Calculated properties

GeC5Si2 [Cm, No. 8], uniaxial strain ε = -1% along [100] by HSE06@PBE -> theoretical bandgap energy 2.0 eV
2H-tungsten(IV) selenide [P63/mmc, No. 194], -2.4% biaxial strain parallel to (0001) by optB88-vdW (remark: without LO-TO splitting) -> highest optical phonon frequency at Γ 302 cm⁻¹; vs measured: unstrained WSe2 (P63/mmc): highest zone-centre phonon = 310 cm⁻¹ (resonant Raman scattering)
L12 Zn3Mn by GGA-PBEsol (remark: not the ground state) -> magnetic moment 0.6 μ_B/atom
zinc cadmium tungsten nitride (ZnCd2WN4) [Pc, No. 7], ε_biax = +1.5% in the (001) plane, all other strains zero by r²SCAN -> hole effective mass mh* harmonically averaged over directions 1.285 m₀, direction-averaged in-plane stress σip (positive for tension) 4.321 GPa
AgP2BiSe6, sheet, -1.5% biaxial strain in its plane by revPBE+D3(BJ) -> conduction-band effective mass 0.21 m₀
scandium gallium bismuth oxide (Sc2GaBiO6) [Cm, No. 8] by GGA-PBEsol -> ⟨dNN⟩ (Bi site, 4-fold coordination) 2.287 Å
cubic lead scandium tantalum oxide by optB88-vdW (remark: doubtful) -> hole effective mass mh* harmonically averaged over directions 1.670 m₀
zincblende boron monophosphide by PBE+D3(BJ) -> theoretical bandgap energy 1.3 eV; vs measured: band gap = 2.0 eV (adamantine, 300 K)
ZrWC [P3m1] by GGA-PBE -> basal-plane ρλ 45.29 10⁻¹⁶ Ω m², (ρλ)_c 43.87 10⁻¹⁶ Ω m², ν (Hill average) 0.334, longitudinal sound speed in the polycrystalline material 5.470 km s⁻¹, shear sound speed (polycrystalline) 2.729 km s⁻¹, elastic Debye temperature θD 373.9 K
CrPCl, sheet, +2% uniaxial strain in its plane, at right angles to a shortest lattice vector by HSEsol -> magnetic moment 0.7 μ_B/atom
arsenic(III) telluride [C2/m, No. 12] by PBE+D3(BJ) -> lowest ω_opt(Γ) (< 0 if imaginary) 47.37 cm⁻¹
Mg3Cd3SSe5 [P3m1, No. 156] by GGA-PBEsol -> bulk modulus K 51 GPa
ordered Zr0.5Ti0.5O2 [Cmmm, No. 65], -0.8% biaxial strain parallel to (100) by GGA-PBE -> lattice parameter a 6.733 Å, cell length b 6.725 Å, c lattice constant 3.108 Å, mass density 4.793 g/cm3, average nearest-neighbor distance 2.002 Å, shortest center-to-vertex distance in the Ti coordination polyhedron 1.980 Å; vs measured: unstrained Zr0.5Ti0.5O2 (orthorhombic, Pbcn): density = 5.15 g/cm³ (theoretical density from unit cell)
zirconium(IV) bromide [P2/c, No. 13], ε_biax = +3% in the (001) plane, all other strains zero by HSE06@PBE -> theoretical bandgap energy 4.3 eV
ordered Cd0.5Zn0.5Te [P-4m2, No. 115] by PBE+SOC -> theoretical bandgap energy 0.7 eV
Sn3SSe5, free-standing 2D crystal, ε_biax = +2% in plane by HSE03 (remark: doubtful) -> VBM depth below vacuum 6.6 eV
SrCaMg4Bi4 intermetallic [P2/m, No. 10] by GGA-PBE (remark: doubtful) -> conduction-band effective mass 0.26 m₀
Ga4AsSb3 [P-4m2] by GGA-PBE -> theoretical bandgap energy 0.0 eV; vs measured: GaAs0.25Sb0.75 (alloy, F-43m): band gap = 0.68 eV (polycrystal, 300 K, optical)
Li4TaCo3O8 [R-3m], -3% uniaxial strain along [0001] by RPBE -> magnetic moment 0.6 μ_B/atom
WSSe [P-3m1, No. 164], [1-100]–[11-20] shear strain: +4.5% by PBE+D3(BJ) -> ε(0) 13
PbBaOS [R3m, No. 160] by RPBE -> theoretical direct gap Eg,dir 2.009 eV
ordered GaP0.5Sb0.5 [P-4m2, No. 115], +1% biaxial strain parallel to (001) by PET-OMAD-S (machine-learned potential) -> cell volume per atom 24 A^3/atom
LiGaSSe [P3m1] by PBE+D3(BJ) -> mass density 3.865 g/cm3, average nearest-neighbor distance 2.411 Å, lattice parameter a 3.825 Å, c lattice constant 12.73 Å, ⟨dNN⟩ (Li site, 4-fold coordination) 2.429 Å
niobium selenide (Nb2Se5) [I4/mmm, No. 139], under 4 GPa pressure by AM05 -> theoretical bandgap energy 0.0 eV